Simulation summary

Calculations on SrTiO3 (P4/mbm) (+1.6% biaxial strain in the (110) plane, other dimensions held) with PBEsol yield a ΔE vs. the undeformed cell of 7.599 meV/atom and a mean in-plane normal stress in the tension-positive convention of 6.564 GPa.

Calculations on orthorhombic InB₅As₆ (No. 38) (under an applied pressure of 1.5 GPa) with GFN1-xTB (tight binding) (remark: doubtful: it relaxed to a cell whose proportions differ from the given one's by over 8%) yield an average volume per atom of 16.7 Å³ per atom.

With PBE, we obtain for TaNbCN (P3m1) a unit cell dimension a of 3.035 Å, a c of 5.497 Å, a mass per unit volume of 11.35 g/cc, an avg. NN distance r_NN of 2.216 Å, a distance from carbon to the closest atom in its first coordination shell of 2.205 Å and a maximum distance from C to its first-shell neighbors of 2.209 Å.

Calculations on orthorhombic CoNiGeSi (No. 26) (uniaxial strain ∥ [100]: +3%, transverse dimensions constant) with PBE yield an avg. NN distance r_NN of 2.324 Å, a distance from nickel to the closest atom in its first coordination shell of 2.305 Å and a maximum distance from Ni to its first-shell neighbors of 2.841 Å.

With PBEsol, we obtain for Cs₂AgInCl₆ double perovskite (+1% uniaxial strain parallel to [111]) (remark: doubtful) a directional harmonic mean hole mass ⟨1/m_h*⟩⁻¹ of 0.620 m₀.

With HSE06@PBE, we obtain for NaNO2 (Imm2) (-1.6% uniaxial strain along [001]) a calculated minimum direct band gap of 4.613 eV. Experiment gives unstrained NaNO2 (Imm2) an optical gap of 3.14 eV (293 K).

With PBEsol, we obtain for CdS (P63/mmc) (+1% uniaxial strain along [11-20]) (remark: without LO-TO splitting) a highest-frequency Γ mode without LO–TO splitting of 263 cm^-1. Measurements on CdS (F-43m) find a highest zone-centre phonon of 246 cm⁻¹ (film, 4.1 nm, 100 K, in situ resonant Raman).

With r2SCAN, we obtain for Ni3N (P6322) (+2% biaxial strain in the (0001) plane) a calculated E_gap of 0.00 eV.

Calculations on monoclinic Mg₂Zn₂SeTe₃ (No. 6) ((001)-plane biaxial strain: +3%) with GLLB-SC yield an electron effective mass m* of 0.14 m₀.

With PBE, we obtain for tetragonal titanium niobium nitride TiNbN₂ (No. 123) (-1% uniaxial strain parallel to [110]) an average lateral strain of 0.156 %.

Calculations on bayerite (H₃AlO₃) ((100)-plane biaxial strain: -3%) with PBE+D3 yield a directional harmonic mean hole mass ⟨1/m_h*⟩⁻¹ of 1.329 m₀.

Calculations on orthorhombic Al₂SiO₅ (No. 62) (same cell size and shape as Ga₂SiO₅) with LDA yield a directional harmonic mean hole mass ⟨1/m_h*⟩⁻¹ of 2.551 m₀.

With SevenNet-0 (machine-learned potential), we obtain for theta-Al₂O₃ an average volume per atom of 9.6 Å³ per atom. Measurements on Al2O3 (C2/m) find a volume of 9.37 Å³/atom (diffraction).

With LDA, we obtain for orthorhombic titanium hafnium niobium oxide TiHf₂NbO₈ (No. 35) an E_f of -3.58 eV/atom.

Calculations on trigonal platinum sulfide PtS₂ (No. 164) ((0001)-plane biaxial strain: -1.6%) with PBE+D3(BJ) yield a unit cell dimension a of 3.527 Å, a c of 4.797 Å, a mass per unit volume of 8.331 g/cc, an avg. NN distance r_NN of 2.383 Å, a distance from platinum to the closest atom in its first coordination shell of 2.383 Å and a maximum distance from Pt to its first-shell neighbors of 2.383 Å. Experiment gives unstrained PtS2 (CdI2 type, P-3m1) a = 3.537 Å. Experiment gives unstrained PtS2 (hexagonal, P-3m1) a density of 7.66 g/cm³ (powder).

Calculations on cubic cobalt iron oxide CoFe₂O₄ (No. 227) (under an applied pressure of 5 GPa) with PBE yield a calculated E_gap of 0.00 eV.

With PBE+U, we obtain for trigonal rubidium scandium chromium oxide Rb₂Sc₂Cr₂O₇ (No. 164) a magnetic moment of 0.45 μB/atom.

With HSE06@PBE, we obtain for 19H-SiC ((0001)-plane biaxial strain: -2.4%) a calculated E_gap of 2.78 eV. Experimentally, unstrained SiC (4H, P63mc) has a band gap of 3.2 eV (scanning tunnelling spectroscopy).

Calculations on orthorhombic intermetallic Ag₄Cu₃In₃ (No. 38) (under an applied pressure of 10 GPa) with PBEsol yield an electronic DOS in a window of about ±0.2 eV centered on the Fermi energy of 0.263 states/eV per atom.

Calculations on rorisite (CaFCl) (P4/nmm) with GW (G₀W₀@PBE) yield a calculated minimum direct band gap of 8.729 eV.

With PBE, we obtain for L12 Pt₃In (No. 221) an electronic DOS in a window of about ±0.2 eV centered on the Fermi energy of 0.765 states/eV per atom and a Fermi-surface average of v_F of 3.807 10⁵ m/s.

Calculations on LaBiFe2O6 (R32) (at 5 GPa) with SCAN yield an electronic DOS in a window of about ±0.2 eV centered on the Fermi energy of 0.336 states/eV per atom, an electron spin polarization in an energy window around E_F of -46.19 % and a largest atomic spin magnetic moment of 3.523 μ_B.

With PBEsol, we obtain for rhombohedral InAlPSb (No. 160) ((0001)-plane biaxial strain: -2%) (remark: without LO-TO splitting) a highest-frequency Γ mode without LO–TO splitting of 416 cm^-1.

With r2SCAN, we obtain for trigonal ScBN₂ (No. 156) (under an applied pressure of 5 GPa) an average volume per atom of 9.9 Å³ per atom.

Calculations on cubic cesium potassium sulfide CsKS (No. 216) with r2SCAN+D4 yield a lowest zone-centre optic mode frequency (negative when imaginary) of 89.19 cm^-1.

With PBEsol, we obtain for tetragonal intermetallic NbCo₂Ru (No. 123) a θ_D from the mean sound velocity of 518.5 K.

Calculations on fcc Ni with LDA yield an average volume per atom of 10.0 Å³ per atom. In experiments on it, the volume is 10.94 Å³/atom (293 K, diffraction).

With LDA, we obtain for cubic SbTe (No. 225) (initially in the B1 phase) an average volume per atom of 30.2 Å³ per atom.

With PBEsol, we obtain for orthorhombic LiGe₂N₃ (No. 36) (same cell size and shape as LiSi₂N₃) (remark: without LO-TO splitting) a highest-frequency Γ mode without LO–TO splitting of 927 cm^-1.

With PBE, we obtain for zinc-blende ZnSe (F-43m) (+1.5% biaxial strain in the (001) plane) a lowest zone-centre optic mode frequency (negative when imaginary) of 208.6 cm^-1.

Calculations on cubic lanthanum boride LaB₆ (No. 221) (under an applied pressure of 2.5 GPa) with PBEsol (remark: without LO-TO splitting) yield a highest-frequency Γ mode without LO–TO splitting of 1317 cm^-1. In the lab, LaB6 (Pm-3m) at ambient pressure shows a highest zone-centre phonon of 1262 cm⁻¹ (single crystal, A1g mode, highest of the Raman-active modes, Raman scattering).

With PBEsol, we obtain for cubic intermetallic Ta₆GaPb (No. 200) an average volume per atom of 17.9 Å³ per atom.